When orthorhombic PbSi2Ge3 (C222_1) is calculated with DFT (PBE), the E − E(I-4m2 ordering) is -18.09 meV atom⁻¹.

We ran SevenNet-l3i5 (machine-learned potential) on orthorhombic ordered Hf0.25Ti0.75O2 (C222) (under uniaxial strain of +1.5% in the [100] direction) and found that its energy relative to the unstrained structure is 1.189 meV atom⁻¹ and its uniaxial tensile stress (negative in compression) is 2.079 GPa.

We ran HSE06@PBE on rhombohedral Li2TaNbO6 (R3) (uniaxial ε_[11-20] = +1.6%, ε⊥ = 0) and found that its computed minimum vertical band gap is 5.425 eV.

We ran SCAN on tetragonal SrBaRu2O6 (P4/mmm) (biaxially strained by -1.5% in the (001) plane) and found that its electronic DOS in a window of about ±0.2 eV centered on the Fermi energy is 0.926 states/eV per atom and its largest atomic spin magnetic moment is 0.000 Bohr magnetons.

We ran DFT (PBEsol) on monoclinic ordered Hf1.5Zr1.5O (C2) and found that its lattice parameter along the a axis is 9.604 Å, its unit-cell edge length b is 5.547 Å, its unit-cell edge length c is 5.117 Å, its mass density is 10.25 g cm⁻³, its ⟨dNN⟩ is 2.229 Å and its interaxial angle β in the conventional cell is 90.61 deg.

We ran DFT (PBE) on trigonal NbZr2O6 (P-3m1) (+1% biaxial strain in (11-20), no Poisson relaxation) and found that its electronic DOS in a window of about ±0.2 eV centered on the Fermi energy is 0.678 states/eV per atom, its energy relative to the unstrained structure is 3.215 meV atom⁻¹ and its half-trace of the in-plane stress tensor (compression negative) is 5.125 GPa.

We ran AM05 on tetragonal Fe2Co3Ag3 (P4mm) and found that its electronic DOS in a window of about ±0.2 eV centered on the Fermi energy is 0.819 states/eV per atom and its largest atomic spin magnetic moment is 2.941 Bohr magnetons.

We ran GLLB-SC on rhombohedral Pb3PtS8 (R-3m) and found that its effective mass of electrons is 0.65 mₑ.

When trigonal Cr3RuCN3 (P3m1) is calculated with SevenNet-l3i5 (machine-learned potential), the atomic volume is 9.0 A^3/atom.

When cubic indium fluoride (Pm-3m) is calculated with DFT (r2SCAN), the atomic volume is 17.8 A^3/atom. Experiment gives InF3 (R-3c) a volume of 15.19 Å³/atom (diffraction).

We ran r2SCAN+SOC on L12 PdCu3 (Pm-3m) (+2% biaxial strain in the (111) plane, other dimensions held) and found that its electronic DOS in a window of about ±0.2 eV centered on the Fermi energy is 0.346 states/eV per atom, its average vF is 6.828 10⁵ m/s, its energy relative to the unstrained structure is 11.34 meV atom⁻¹ and its half-trace of the in-plane stress tensor (compression negative) is 6.862 GPa.

We ran DFT (r2SCAN) on tetragonal ordered Ta2.5Nb0.5Sb (P-4m2) (+2% biaxial strain in (001), no Poisson relaxation) and found that its ⟨dNN⟩ is 2.738 Å, its minimum first-shell coordination distance d_min of Sb is 2.959 Å and its distance from Sb to its farthest first-shell neighbor is 3.008 Å.

We ran DFT (PBE) on In3GaAs4 (Pmmm) (at 3 GPa) and found that its computed VBM–CBM gap is 0.00 eV. In the lab, In3GaAs4 (alloy, F-43m) at ambient pressure shows a band gap of 0.57 eV (13 K, photoluminescence).

We ran DFT (LDA) on B2 YRh (Pm-3m) (P = 8 GPa) (remark: doubtful) and found that its electronic DOS in a window of about ±0.2 eV centered on the Fermi energy is 0.502 states/eV per atom and its average vF is 4.948 10⁵ m/s.

We ran PBE+D3(BJ) on trigonal ordered HfSe1.5Te0.5 (P-3m1) (P-3m1-ordered, unlike-pair fraction 25%) and found that its mass density is 7.900 g cm⁻³, its ⟨dNN⟩ is 2.698 Å, its lattice parameter along the a axis is 3.745 Å and its unit-cell edge length c is 24.97 Å.

When monoclinic YScAlN3 (Cm) (under uniaxial strain of +1% in the [010] direction) is calculated with DFT (r2SCAN), the computed VBM–CBM gap is 0.80 eV.

We ran TPSS on Ru2Pt (P-62m) and found that its atomic volume is 14.1 A^3/atom.

We ran DFT (PBE) on hexagonal TaTiN2 (P-6) and found that its mass density is 9.604 g cm⁻³, its ⟨dNN⟩ is 2.059 Å, its lattice parameter along the a axis is 5.163 Å, its unit-cell edge length c is 5.770 Å and its mean distance between the Ti site and its first-shell neighbors is 2.120 Å.

We ran DFT (PBEsol) on a 2D form of ordered Cd0.5Zn0.5F2 (remark: doubtful) and found that its mh* (harmonic average over directions) is 2.065 mₑ.

We ran PET-OMat-S (machine-learned potential) on tetragonal LiCdAsO4 (I-4) and found that its C44 is 23.40 GPa.

When a sheet of Sb2S3 is calculated with DFT (r2SCAN), the valence band maximum below the vacuum level is 5.49 eV.

We ran DFT (PBEsol) on rhombohedral Rb2TeCl3I3 (R3m) (at the lattice parameters of Cs2TeCl3I3) and found that its ⟨dNN⟩ is 2.924 Å and its mean Rb-site bond distance (CN = 12) is 3.963 Å.

When Al4Te2SeS (P31m) is calculated with r2SCAN+D3(BJ), the effective mass of electrons is 0.55 mₑ.

When K2NiF4-type strontium orthostannate (I4/mmm) (biaxially strained by -2% in the (001) plane) is calculated with DFT (PBEsol), the mh* (harmonic average over directions) is 1.288 mₑ, the energy relative to the unstrained structure is 9.254 meV atom⁻¹ and the half-trace of the in-plane stress tensor (compression negative) is -4.990 GPa.

When orthorhombic potassium triselenide (Cmc2_1) (biaxially strained by -1% in the (010) plane) is calculated with DFT (LDA), the mh* (harmonic average over directions) is 0.879 mₑ, the energy relative to the unstrained structure is 0.918 meV atom⁻¹ and the half-trace of the in-plane stress tensor (compression negative) is -0.533 GPa.

We ran PBE+D3 on In2PI (R3m) (at 1 GPa) (remark: doubtful) and found that its effective mass of electrons is 0.38 mₑ.

When V9Ga8Al4 (C2/m) is calculated with DFT (PBE), the formation energy per atom is -0.17 eV atom⁻¹.

When tellurium-I (biaxially strained by +1% in the (10-10) plane) is calculated with PBEsol+D3 (remark: without LO-TO splitting), the highest phonon wavenumber at q = 0 (without LO–TO splitting) is 123 1/cm. When unstrained Te (crystalline tellurium, P3121) is measured, the highest zone-centre phonon is 142 cm⁻¹ (Raman scattering).

We ran DFT (LDA) on orthorhombic ordered Mg0.375Zn0.625O (Imm2) (+1.5% biaxial strain in (010), no Poisson relaxation) and found that its mh* (harmonic average over directions) is 0.807 mₑ.

We ran PET-MAD-S 1.6 (machine-learned potential) on orthorhombic Ge4C (Imma) and found that its atomic volume is 18.6 A^3/atom.

When tetragonal Ba3TaTi2O9 (P4/mmm) is calculated with DFT (r2SCAN), the net magnetic moment μ is 0.05 μB per atom.

We ran LAK on trigonal Zn6S5Se (P3m1) (remark: doubtful: it includes the strain energy of another functional's geometry) and found that its formation energy per atom is -1.06 eV atom⁻¹.